Crystal  Space group  measured  Functional  Volume [Å³/atom]
triclinic CuGe<sub>12</sub>Si<sub>16</sub>As<sub>3</sub>  No. 1  -  r2SCAN  21.2
hexagonal Al  No. 194  Al (Fm-3m): volume 16.60 Å³/atom (diffraction)  r2SCAN  17.5
tetragonal iron silicide Fe<sub>4</sub>Si  No. 87  -  r2SCAN  11.6
monoclinic Sb<sub>2</sub>AsSe  No. 8  -  r2SCAN+rVV10  26.1
hexagonal lanthanum antimonide La<sub>5</sub>Sb<sub>3</sub>  No. 193  -  r2SCAN  33.2
hexagonal Mg<sub>2</sub>Ag<sub>6</sub>Ga intermetallic  No. 189  -  r2SCAN+rVV10  17.0
rhombohedral TbHfON  No. 160  -  r2SCAN  12.9
TiTa2Se7  C2/m  -  r2SCAN+D4  22.1
Rb3TaO4  I-42m  -  r2SCAN  22.6
cubic magnesium tin fluoride MgSnF<sub>6</sub>  No. 225  -  r2SCAN  15.3
Cd2Zn2Te3Se  C2  -  r2SCAN+rVV10  29.6
tetragonal zirconium vanadium antimonide Zr<sub>2</sub>V<sub>6</sub>Sb<sub>9</sub>  No. 129  -  r2SCAN  20.8
monoclinic CdSnAsP  No. 9  -  r2SCAN+rVV10  26.5
tetragonal strontium lutetium gold oxide Sr<sub>20</sub>LuAu<sub>7</sub>O<sub>32</sub>  No. 121  -  r2SCANh  15.1
orthorhombic YCu<sub>6</sub>Al<sub>6</sub> intermetallic  No. 71  -  r2SCAN  14.3
tetragonal lanthanum nickel silicide LaNi<sub>2</sub>Si<sub>2</sub>  No. 139  -  r2SCAN  16.3
hexagonal strontium copper antimonide SrCuSb  No. 194  -  r2SCAN  26.1
cubic W<sub>2</sub>Mo intermetallic  No. 227  -  r2SCAN  16.6
tetragonal strontium cerium niobium nitride Sr<sub>2</sub>CeNb<sub>2</sub>N<sub>6</sub>  No. 139  -  HSE06  14.7
trigonal manganese titanium selenide Mn<sub>2</sub>TiSe<sub>6</sub>  No. 164  -  r2SCAN+rVV10  21.4
orthorhombic uranium rhodium germanide URhGe  No. 62  -  r2SCAN  19.0
tetragonal VBe<sub>16</sub>Sn<sub>7</sub>Ge<sub>8</sub>As<sub>32</sub>  No. 81  -  r2SCANh  20.9
CaLa2S4  I-42d  -  r2SCAN  23.6
cubic Ta<sub>3</sub>Sn intermetallic  No. 225  Ta3Sn (Pm-3n): volume 18.36 Å³/atom (diffraction)  r2SCAN  18.6